Computed values

the lutetium vanadium antimonide Lu6VSb2 (P-62m, hexagonal) (transition: Curie) was studied in r2SCAN linear response, where its Weiss constant θ from linear-response Jij equals 821 K and its magnon bandwidth from linear-response theory equals 343 meV. K2NiF4-type La2NiO4 (transition: Néel) was studied in r2SCAN linear response, where its Weiss constant θ from linear-response Jij equals -541 K, its magnon bandwidth from linear-response theory equals 177 meV and its magnon velocity from linear response equals 74.0 km/s. Experimentally, La2NiO4 (phase not stated) has a Curie-Weiss temperature of -500 K (approximate, high-temperature Curie-Weiss fit, magnetic susceptibility). the cobalt iron oxide CoFe2O4 (Imma, orthorhombic) (transition: Curie) was studied in r2SCAN linear response, where its Weiss constant θ from linear-response Jij equals -959 K, its magnon bandwidth from linear-response theory equals 166 meV and its magnon stiffness (linear response) equals 1001 meV Å². As measured, CoFe2O4 (inverse spinel, Fd-3m) has a Curie-Weiss temperature of 812 K. Within PBE linear response, LuFeCo (Imma) (transition: Curie) is found to have a Weiss constant θ from linear-response Jij of 1147 K, a magnon bandwidth from linear-response theory of 736 meV and a magnon stiffness (linear response) of 686 meV Å². D019 Co3Pt (transition: Curie) was studied in PBE linear response, where its Weiss constant θ from linear-response Jij equals 1920 K. the bismuth aluminum iridium oxide BiAlIrO6 (P312, trigonal) (transition: Néel) was studied in r2SCAN linear response, where its Weiss constant θ from linear-response Jij equals -519 K. Within r2SCAN linear response, C1b MnPtSb (transition: Curie) is found to have a Weiss constant θ from linear-response Jij of 867 K and a magnon bandwidth from linear-response theory of 142 meV. In the lab, MnPtSb (F-43m) shows a Curie-Weiss temperature of 670 K. Within PBE linear response, FeCo3NiAl3 (R-3m) (transition: Curie) is found to have a Weiss constant θ from linear-response Jij of 546 K and a magnon bandwidth from linear-response theory of 628 meV. Within PBE linear response, Heusler Co2MnSb (Fm-3m) (transition: Curie) is found to have a Weiss constant θ from linear-response Jij of 925 K, a magnon bandwidth from linear-response theory of 741 meV and a magnon stiffness (linear response) of 384 meV Å². the calcium chromium ruthenium oxide Ca2CrRuO6 (P21/c, monoclinic) (transition: Curie) was studied in r2SCAN linear response, where its Weiss constant θ from linear-response Jij equals -593 K and its magnon bandwidth from linear-response theory equals 120 meV. BaMo(PO4)2 (C2/m, monoclinic) (transition: Néel) was studied in PBE+U linear response, where its Weiss constant θ from linear-response Jij equals -20 K. In experiments on BaMo(PO4)2 (C2/m), the Curie-Weiss temperature is -111 K (give or take 11, from the magnetic susceptibility, on a polycrystal). the lanthanum chromium thorium nitride LaCrThN4 (I4mm, tetragonal) was studied in r2SCAN linear response, where its Weiss constant θ from linear-response Jij equals 461 K.